First-principles data

formula, symmetry, case, functional, remark, result, lab value
γ-germanium nitride, -, "biaxially strained by +1.5% in the (001) plane, cell otherwise fixed", AM05, -, calculated minimum direct band gap 1.816 eV, -
potassium sodium chloride (K₂NaCl₃), P3̄m1, "biaxially strained by +1.5% in the (0001) plane, cell otherwise fixed", PBEsol, -, lowest optical-branch frequency at the BZ center (negative for an imaginary mode) 72.52 cm^-1; direction-averaged optical dielectric constant 2.427; static refractive index n(0) averaged over directions 1.558; Δn (n_e − n_o) 0.003, -
SnSi4Ge5, I-4, +1% uniaxial strain along [001], AM05, -, calculated minimum direct band gap 1.190 eV, -
L10 NiFe, -, +1.6% [001] uniaxial strain, r2SCAN+rVV10, -, total magnetic moment per atom 1.7 Bohr magnetons per atom, "unstrained Fe0.5Ni0.5 (alloy, Fm-3m): saturation moment per atom = 1.56 μB (single crystal, 300 K, disordered, volume magnetization)"
Mg₄GeSiO₈, P3m1, -, r²SCAN, -, formation energy -2.8 eV/atom, -
Zr4Al2CN, P-3m1, -, PBEsol, -, volume 17 A^3/atom, -
Mo-Mn compound MoMn, Cmmm, -, LAK, doubtful: it includes the strain energy of another functional's geometry, formation energy 0.4 eV/atom, -
Fe-Co-Ni compound Fe₃Co₃Ni₄, P4mm, -1% [001] uniaxial strain, PBE, -, lattice constant a 2.504 Å; unit-cell edge length c 17.71 Å; density 8.662 g/cm³; average nearest-neighbor distance ⟨d_NN⟩ 2.485 Å; shortest Fe nearest-neighbour distance 2.504 Å; maximum distance from Fe to its first-shell neighbors 2.533 Å, -
ZrSeS, Imma, keeping the SnSeS lattice, PBEsol, -, average nearest-neighbor distance ⟨d_NN⟩ 2.602 Å; average distance from the Zr site to its 6 nearest neighbors 2.625 Å, -
zirconium monobromide (ZrBr), R3̄m, -, r2SCAN+rVV10, doubtful, electronic DOS in a window of about ±0.2 eV centered on the Fermi energy 0.165 states/eV per atom, -
titanium zirconium oxide (TiZrO₄), I4̄m2, keeping the HfZrO₄ lattice, PBE, -, average nearest-neighbor distance ⟨d_NN⟩ 2.056 Å; average distance from the Ti site to its 6 nearest neighbors 2.052 Å, -
lithium manganese tin oxide (LiMnSnO₄), Pmc2₁, ferromagnetically ordered, PW91, -, maximum site-projected spin moment 3.573 μB, -
Mo-W-Co compound MoW₆Co, P6̄m2, -, MACE-MPA-0 (machine-learned potential), -, volume 16 A^3/atom, -
CrCuSeTe, P3m1, -1.6% [0001] uniaxial strain, LDA, -, calculated band gap 0.0 eV, -
lead selenide (PbSe), -, "freestanding sheet, under an in-plane biaxial strain of -2%", PBEsol, -, lowest optical-branch frequency at the BZ center (negative for an imaginary mode) 38.45 cm^-1, -
Ga, I-43d, -, PBE, -, electronic DOS in a window of about ±0.2 eV centered on the Fermi energy 0.428 states/eV per atom, -
Al3PAs2, I-4m2, on the lattice of Ga3PAs2, HSE06, -, calculated band gap 2.2 eV, -
RbCdGeAs₂, P1̄, -, PBE, -, lattice constant a 8.520 Å; b lattice parameter 8.706 Å; unit-cell edge length c 8.914 Å; density 4.753 g/cm³; average nearest-neighbor distance ⟨d_NN⟩ 2.726 Å; shortest Cd nearest-neighbour distance 2.674 Å, "a = 8.269, b = 8.452, c = 8.735 Å (single crystal, 173 K, single-crystal X-ray diffraction, on the paper's own axes)"
Cd₅S₂SeTe₂, R3m, ε_biax = -1% in the (0001) plane, PBEsol, -, strain component in the direction normal to (0001) 0.928 %, -
Mg₄ZrSiO₈, C2/m, -, PBE, -, θ_D from elastic constants 667.5 K, -
perovskite MgGeO3, Pnma, -0.5% biaxial strain in the (001) plane, LAK, -, effective mass of electrons 0.40 m_0, -
yttrium scandium indium nitride (YSc₄InN₆), Cm, ε_biax = +2% in the (100) plane, PBEsol, -, strain energy 10.30 meV/atom; average in-plane stress (tensile positive) 6.736 GPa, -
TiSF₂, P4/mmm, -, r²SCAN, -, density 2.799 g/cm³; average nearest-neighbor distance ⟨d_NN⟩ 2.037 Å; lattice constant a 3.889 Å; unit-cell edge length c 4.626 Å; average distance from the Ti site to its 4 nearest neighbors 1.944 Å, -
hexagonal La2O3, P-3m1, -1% biaxial strain in the (0001) plane, PET-MAD-S 1.6+D3(BJ) (machine-learned potential), -, strain energy 2.314 meV/atom; average in-plane stress (tensile positive) -2.381 GPa, -
B₃As₂Sb, P3m1, -0.8% [0001] uniaxial strain, PBEsol, -, strain averaged over the two transverse directions 0.103 %, -
W-Mo compound WMo, Cmmm, "biaxially strained by -4.5% in the (001) plane, cell otherwise fixed", revTPSS, -, calculated band gap 0.0 eV, -
cadmium oxide (CdO), Fm3̄m, -, MACE-MPA-0 (machine-learned potential), -, volume 14 A^3/atom, volume = 12.95 Å³/atom (diffraction)
potassium lithium selenide (KLiSe₂), P6₃/mmc, -, HSE06, -, calculated band gap 1.2 eV, -
Mg₂PbSbBr₃, P4/mmm, at a pressure of 0.5 GPa, LDA, -, volume 28 A^3/atom, -
strontium yttrium cobalt oxide (SrY₂CoO₅), Immm, NSP calculation, PBEsol, doubtful, electronic DOS in a window of about ±0.4 eV centered on the Fermi energy 0.445 states/eV per atom, -
CoSe, Cmcm, +2% biaxial strain in the (001) plane, PBE, -, electronic DOS in a window of about ±0.4 eV centered on the Fermi energy 0.940 states/eV per atom; maximum site-projected spin moment 0.981 μB; strain energy 5.446 meV/atom; average in-plane stress (tensile positive) 3.188 GPa, -
aluminum indium gallium arsenide (Al₂InGa₃As₆), P31m, ε_biax = +0.8% in the (0001) plane, PBEsol, -, lowest optical-branch frequency at the BZ center (negative for an imaginary mode) 52.70 cm^-1, -